Calculated properties

Measurements on CdTe (F-43m) find a highest zone-centre phonon of 141 cm⁻¹ (Raman scattering). Calculations on hexagonal CdTe (P6₃mc) with PBEsol (remark: without LO-TO splitting) yield a top optical phonon of 145 cm-1.
Calculations on Sn2GeS3 (P-3m1) with MACE-MPA-0 (machine-learned potential) (remark: without LO-TO splitting) yield a top optical phonon of 237 cm-1.
With PBEsol, we obtain for trigonal ordered HgSe₀.₅Te₀.₅ (P3m1) (uniaxially strained by +1% along [11-20]) (remark: without LO-TO splitting) a top optical phonon of 160 cm-1.
Calculations on a sheet of Sb₂SeTe₂ (isotropic in-plane strain of +2.25%) with LDA (remark: without LO-TO splitting) yield a top optical phonon of 178 cm-1.
Calculations on a sheet of MoSeTe (+3% uniaxial strain along a shortest lattice vector) with PBEsol (remark: without LO-TO splitting) yield a top optical phonon of 324 cm-1.
Calculations on TiTaB2 (R-3m) with MACE-MPA-0 (machine-learned potential) (remark: without LO-TO splitting) yield a top optical phonon of 625 cm-1.
With LDA, we obtain for orthorhombic ordered Sn₀.₅Ge₀.₅O₂ (Cmmm) (+2% equibiaxial strain in (001), other strain components zero) (remark: without LO-TO splitting) a top optical phonon of 742 cm-1.
As measured, unstrained Ge (4-layer polytype, P63/mmc) has a highest zone-centre phonon of 299 cm⁻¹ (powder, Raman). Calculations on hexagonal-diamond Ge (+3.6% biaxial strain parallel to (0001)) with PBEsol (remark: without LO-TO splitting) yield a top optical phonon of 269 cm-1.
Calculations on tetragonal KLiTe (P4/nmm) (+2% equibiaxial strain in (001), other strain components zero) with PBE (remark: without LO-TO splitting) yield a top optical phonon of 312 cm-1.
When MgO (rocksalt, Fm-3m) is measured, the highest zone-centre phonon is 396 cm⁻¹ (single crystal, 300 K, infrared spectroscopic ellipsometry). Calculations on wurtzite MgO (P6₃mc) with vdW-DF (remark: without LO-TO splitting) yield a top optical phonon of 520 cm-1.
Calculations on rhombohedral GeC (R-3m) with PET-OMAD-S (machine-learned potential) (remark: without LO-TO splitting) yield a top optical phonon of 959 cm-1.
With SevenNet-0 (machine-learned potential), we obtain for Ta2CN (P-6m2) (+2.4% uniaxial strain along [0001]) (remark: without LO-TO splitting) a top optical phonon of 590 cm-1.
When Si (Fd-3m) is measured, the highest zone-centre phonon is 520 cm⁻¹ (Raman scattering). Calculations on open-framework Si (Si24) (Cmcm) with PET-OMat-S (machine-learned potential) (remark: without LO-TO splitting) yield a top optical phonon of 510 cm-1.
With SevenNet-l3i5 (machine-learned potential), we obtain for hexagonal TiCrN₂ (P-6m2) (remark: without LO-TO splitting) a top optical phonon of 520 cm-1.
With PET-OMat-S (machine-learned potential), we obtain for monoclinic ordered Si₀.₅Ge₂.₅N₄ (Pm) (uniaxially strained by +0.75% along [001]) (remark: without LO-TO splitting) a top optical phonon of 907 cm-1.
With PBEsol, we obtain for monoclinic NaNiS₂ (C2/c) (remark: without LO-TO splitting) a top optical phonon of 353 cm-1.
With r²SCAN, we obtain for a sheet of WSSe (isotropic in-plane strain of +1%) (remark: without LO-TO splitting) a top optical phonon of 415 cm-1.
With PBEsol, we obtain for tetragonal ordered Cd₀.₅Hg₀.₅S (P-4m2) (uniaxially strained by +2% along [110]) (remark: without LO-TO splitting) a top optical phonon of 276 cm-1.
Calculations on orthorhombic ordered PtGe₀.₅Si₀.₅ (Pmc2₁) with PET-OMat-S (machine-learned potential) (remark: without LO-TO splitting) yield a top optical phonon of 369 cm-1.
With PET-OMAD-S (machine-learned potential), we obtain for In6GaAlP8 (Pm) (remark: without LO-TO splitting) a top optical phonon of 407 cm-1.
In the lab, Cs2SiF6 (Fm-3m) at ambient pressure shows a highest zone-centre phonon of 723 cm⁻¹ (powder, infrared absorption in Nujol mull). Calculations on cubic Cs₂SiF₆ (Fm-3m) (at a pressure of 2.5 GPa) with PBEsol (remark: without LO-TO splitting) yield a top optical phonon of 721 cm-1.
Calculations on cubic VFeP (F-43m) with AM05 (remark: without LO-TO splitting) yield a top optical phonon of 379 cm-1.
With MACE-MPA-0 (machine-learned potential), we obtain for tetragonal LaSc₂S₄Br (P4/mmm) (remark: without LO-TO splitting) a top optical phonon of 256 cm-1.
Calculations on orthorhombic Ga₂AlAs₃ (Imm2) with GFN1-xTB (tight binding) (remark: without LO-TO splitting) yield a top optical phonon of 325 cm-1.
With PBEsol, we obtain for Nb3AsP2 (Cc) (remark: without LO-TO splitting) a top optical phonon of 399 cm-1.
With PBE, we obtain for hexagonal AlNbC₂ (P6₃mc) (with the lattice vectors of GaNbC₂) (remark: without LO-TO splitting) a top optical phonon of 806 cm-1.
Calculations on rhombohedral YIn₂AlO₆ (R3) (with the lattice vectors of ScIn₂AlO₆) with SevenNet-l3i5 (machine-learned potential) (remark: without LO-TO splitting) yield a top optical phonon of 679 cm-1.
With PET-OMat-S (machine-learned potential), we obtain for tetragonal ScLi₂ (I4/mmm) (with the lattice vectors of ScAg₂) (remark: without LO-TO splitting) a top optical phonon of 388 cm-1.
With RPBE, we obtain for orthorhombic ordered Sn₀.₅Si₀.₅O₂ (Cmmm) (+2.4% equibiaxial strain in (010), other strain components zero) (remark: without LO-TO splitting) a top optical phonon of 739 cm-1.
Calculations on Na4Au3 (Cmmm) with MACE-MPA-0 (machine-learned potential) (remark: without LO-TO splitting) yield a top optical phonon of 200 cm-1.
Calculations on rhombohedral GaSc₃AlN₅ (R3m) with MACE-MPA-0 (machine-learned potential) (remark: without LO-TO splitting) yield a top optical phonon of 662 cm-1.
Calculations on tetragonal La₂TiScO₆ (P4/mmm) with MACE-MPA-0 (machine-learned potential) (remark: without LO-TO splitting) yield a top optical phonon of 673 cm-1.